Simulation summary

According to MACE-MPA-0 (machine-learned potential), gallium oxide (space group R3m) has a volume per atom of 11 Å³/atom. Measurements on Ga2O3 (C2/m) find a volume of 10.44 Å³/atom (273 K, diffraction).